First-principles data

PW91 predicts that γ-indium(II) selenide ([0001] axis strained uniaxially by +1%) has a computed Eg of 0.34 eV. When unstrained InSe (layered bulk crystal, polytype not specified, R3m) is measured, the band gap is 1.35 eV (optical transmission).